orthorhombic CdPbSeTe [Amm2]
functional: rSCAN
DOS within ~0.2 eV of E<sub>F</sub>: 0.091 states/eV per atom

orthorhombic C<sub>3</sub>Pb<sub>3</sub>Si<sub>2</sub> [Amm2]
functional: PW91
DOS within ~0.2 eV of E<sub>F</sub>: 0.420 states/eV per atom

Mg3Cd3S5Se [P3m1]
functional: GGA-PBE
lowest Γ-point phonon frequency excluding acoustic modes (imaginary reported as negative): 32.90 1/cm

orthorhombic hafnium zirconium oxide (HfZrO<sub>4</sub>) [Pmmn], -1% equibiaxial strain in (001)
functional: HSE06@PBE
theoretical band-gap energy: 6.30 eV

trigonal AsIn<sub>2</sub>P [P3m1]
functional: PBEsol0
theoretical band-gap energy: 1.33 eV

monoclinic BiSb<sub>3</sub>SeTe<sub>5</sub> [Cm], -2% equibiaxial strain in (001)
functional: rev-vdW-DF2
remark: doubtful: it relaxed to a cell whose proportions differ from the given one's by over 8%
total energy per atom referenced to zero strain: 5.762 meV per atom
mean in-plane normal stress in the tension-positive convention: -1.454 GPa

Pt2In3Ga [P-4m2]
functional: MACE-MPA-0 (machine-learned potential)
enthalpy of formation: -0.50 eV/atom

tetragonal Mg<sub>2</sub>N<sub>4</sub>SiSn [I-4], +1.5% equibiaxial strain in (100)
functional: GGA-PBEsol
total energy per atom referenced to zero strain: 3.446 meV per atom
mean in-plane normal stress in the tension-positive convention: 3.042 GPa

Cd3In [Immm], +1.6% uniaxial strain along [100]
functional: GGA-PBEsol
maximum first-shell bond length around indium: 3.227 Å
average lateral strain: -0.489 %

rhombohedral scandium indium gallium oxide (ScIn<sub>2</sub>GaO<sub>6</sub>) [R3], +2.4% equibiaxial strain in (0001)
functional: PBE0
theoretical band-gap energy: 4.20 eV

Na4LiH5 [I4/mmm]
functional: PET-MAD-S 1.6 (machine-learned potential)
enthalpy of formation: -0.27 eV/atom

orthorhombic CN<sub>2</sub>Ti<sub>3</sub> [Immm]
functional: r²SCAN
enthalpy of formation: -1.70 eV/atom

tetragonal AgCs<sub>2</sub>I<sub>6</sub>Sb [P4/mmm]
functional: r²SCAN
volume: 44.1 Å^3/atom

hexagonal platinum silicide (Pt<sub>2</sub>Si) [P6<sub>3</sub>/mmc], external pressure of 3 GPa
functional: GGA-PBE
lattice parameter along the a axis: 4.093 Å
crystal density: 15.50 g cm⁻³
avg. NN distance r<sub>NN</sub>: 2.516 Å
experiment: Pt2Si (α, ZrH2 type, I4/mmm) at ambient pressure: density = 15.196 g/cm³ (at 34 at.% Si, X-ray density)

rhombohedral yttrium aluminum oxide (YAlO<sub>3</sub>) [R-3c], (0001)-plane biaxial strain: +1.5%, cell clamped out of plane
functional: PBE0@PBE
theoretical band-gap energy: 7.62 eV

trigonal AlB<sub>2</sub>NP<sub>2</sub> [P3m1]
functional: MACE-MPA-0 (machine-learned potential)
remark: doubtful: it relaxed to a cell whose proportions differ from the given one's by over 8%
modulus of rigidity (Hill average): 45.67 GPa
modulus of elasticity (Hill average): 124.6 GPa
C<sub>11</sub>: 201.6 GPa
C<sub>12</sub>: 96.83 GPa
C<sub>13</sub>: 143.4 GPa
C<sub>33</sub>: 230.3 GPa

trigonal intermetallic TiAgAl [P3m1]
functional: MACE-MPA-0 (machine-learned potential)
lowest Γ-point phonon frequency excluding acoustic modes (imaginary reported as negative): 74.06 1/cm

joegoldsteinite (Cr<sub>2</sub>MnS<sub>4</sub>)
functional: HSEsol
remark: not the ground state
net magnetization: 1.57 μ_B/atom
experiment: saturation moment per atom = 0.181 μB (spinel, 4.2 K, at 10 kOe)

CuAu-I-type AsGa<sub>2</sub>Sb
functional: RPBE+D3
volume: 26.5 Å^3/atom

hexagonal CdGeIn<sub>2</sub>O<sub>6</sub> [P-6m2]
functional: MACE-MPA-0 (machine-learned potential)
enthalpy of formation: -1.45 eV/atom

β-Si3N4 [P63/m], started as P63/m
functional: PBEsol+D3(BJ)
relative permittivity ε<sub>r</sub> (electronic contribution, averaged over directions): 4.329
experiment: electronic permittivity = 4

Ni2InBi [Pmn21]
functional: GGA-PBEsol
volume: 16.9 Å^3/atom

rhombohedral AlGaInScSe<sub>6</sub> [R3]
functional: SevenNet-l3i5 (machine-learned potential)
lowest Γ-point phonon frequency excluding acoustic modes (imaginary reported as negative): 43.79 1/cm

monoclinic zirconium vanadium oxide (ZrV<sub>3</sub>O<sub>8</sub>) [C2/m], uniaxial [010] strain of -2%
functional: GGA-PBE
theoretical band-gap energy: 0.00 eV

hexagonal intermetallic Co<sub>4</sub>MgPb [P-6m2], external pressure of 10 GPa
functional: EAM (force field)
volume: 15.0 Å^3/atom

monoclinic yttrium scandium indium nitride (YScIn<sub>2</sub>N<sub>4</sub>) [Cm]
functional: r²SCAN
average first-shell bond length around the In site: 2.348 Å

zinc-blende GeSi
functional: PET-OMat-S (machine-learned potential)
modulus of rigidity (Hill average): 53.24 GPa
modulus of elasticity (Hill average): 128.3 GPa
C<sub>11</sub>: 125.0 GPa
C<sub>12</sub>: 46.09 GPa
C<sub>44</sub>: 65.08 GPa
Poisson's ratio (Voigt–Reuss–Hill average): 0.205

hexagonal B<sub>3</sub>InN<sub>2</sub>P<sub>2</sub> [P-6m2]
functional: r²SCAN+rVV10
remark: doubtful: it includes the strain energy of another functional's geometry
enthalpy of formation: 0.50 eV/atom

Au5Sn [R32], +0.75% biaxial strain in the (0001) plane
functional: GGA-PBE
DOS within ~0.2 eV of E<sub>F</sub>: 0.288 states/eV per atom

InSbS2 [R-3m]
functional: PET-OMAD-S (machine-learned potential)
enthalpy of formation: -0.30 eV/atom

4H-SZn
functional: LDA
theoretical band-gap energy: 2.47 eV
experiment: band gap = 3.85 eV (4H)

orthorhombic tantalum titanium silicide (TaTiSi<sub>2</sub>) [Cmmm], +0.8% equibiaxial strain in (010)
functional: PET-OMAD-S (machine-learned potential)
volume: 15.1 Å^3/atom